First-principles data

Al4CuIr2 [R-3m] (+0.75% [1-100]/[11-20] shear strain) was studied in r2SCAN meta-GGA (remark: without LO-TO splitting), where its highest phonon wavenumber at q = 0 (without LO–TO splitting) equals 368 cm⁻¹. Within DFT-LDA, ZnSnTe2 [P3m1] (remark: without LO-TO splitting) is found to have a highest phonon wavenumber at q = 0 (without LO–TO splitting) of 217 cm⁻¹. Ga3AlAs2Sb2 [R3m] (+2% uniaxial strain along [1-100]) was studied in r2SCAN meta-GGA (remark: without LO-TO splitting), where its highest phonon wavenumber at q = 0 (without LO–TO splitting) equals 359 cm⁻¹. Within r2SCAN meta-GGA, Sn2CuAu2Ni [Immm] (uniaxial strain ε = +0.75% along [001]) (remark: without LO-TO splitting) is found to have a highest phonon wavenumber at q = 0 (without LO–TO splitting) of 185 cm⁻¹. Within DFT (PBEsol), LaNaGeO4 [P4/nmm] (remark: without LO-TO splitting) is found to have a highest phonon wavenumber at q = 0 (without LO–TO splitting) of 826 cm⁻¹. Within r2SCAN meta-GGA, half-Heusler CoMnTe (ε = +3% along [111], all other strain components zero) (remark: without LO-TO splitting) is found to have a highest phonon wavenumber at q = 0 (without LO–TO splitting) of 230 cm⁻¹. Within HSE06 hybrid DFT, Ni3Cd2Si [R-3m] (remark: without LO-TO splitting) is found to have a highest phonon wavenumber at q = 0 (without LO–TO splitting) of 367 cm⁻¹. Within DFT (PBEsol), Ba2CaB2O6 [R-3m] (remark: without LO-TO splitting) is found to have a highest phonon wavenumber at q = 0 (without LO–TO splitting) of 1218 cm⁻¹. Within DFT (PBEsol), ordered Cd0.5Zn0.5Te [Pmm2] ((001) biaxial strain, ε = -2%) (remark: without LO-TO splitting) is found to have a highest phonon wavenumber at q = 0 (without LO–TO splitting) of 195 cm⁻¹. LiZnN [F-43m] was studied in PET-OMAD-S (machine-learned potential) (remark: without LO-TO splitting), where its highest phonon wavenumber at q = 0 (without LO–TO splitting) equals 479 cm⁻¹. Within DFT (PBEsol), zinc-blende gallium antimonide [F-43m] (remark: without LO-TO splitting) is found to have a highest phonon wavenumber at q = 0 (without LO–TO splitting) of 221 cm⁻¹. As measured, it has a highest zone-centre phonon of 226 cm⁻¹ (by Raman scattering, on a bulk sample). Within r2SCAN meta-GGA, NiAu2Sr2O2Se2 [I4/mmm] (at the lattice parameters of Sr2Ag2NiO2Se2) (remark: doubtful; without LO-TO splitting) is found to have a highest phonon wavenumber at q = 0 (without LO–TO splitting) of 425 cm⁻¹. Within r2SCAN meta-GGA, Ni2SrSi2 [I4/mmm] ((001) biaxial strain, ε = -3.6%) (remark: without LO-TO splitting) is found to have a highest phonon wavenumber at q = 0 (without LO–TO splitting) of 379 cm⁻¹. Within DFT (PBEsol), TlLa2NaTe4 [P2/m] (remark: without LO-TO splitting) is found to have a highest phonon wavenumber at q = 0 (without LO–TO splitting) of 147 cm⁻¹. Within BEEF-vdW, InAg2Au [I-4m2] (remark: without LO-TO splitting) is found to have a highest phonon wavenumber at q = 0 (without LO–TO splitting) of 132 cm⁻¹. Within PBEsol+U+SOC, Zn2PbO4 [Fd-3m] (remark: without LO-TO splitting) is found to have a highest phonon wavenumber at q = 0 (without LO–TO splitting) of 615 cm⁻¹.